Simulation summary

formula; case; functional; average volume per atom [Å3/atom]; observed
scheelite lutetium vanadate; (110) biaxial strain, ε = +0.5%; PET-MAD-S 1.6 (machine-learned potential); 11; unstrained LuVO4 (I41/amd): volume 12.80 Å³/atom (298 K, diffraction)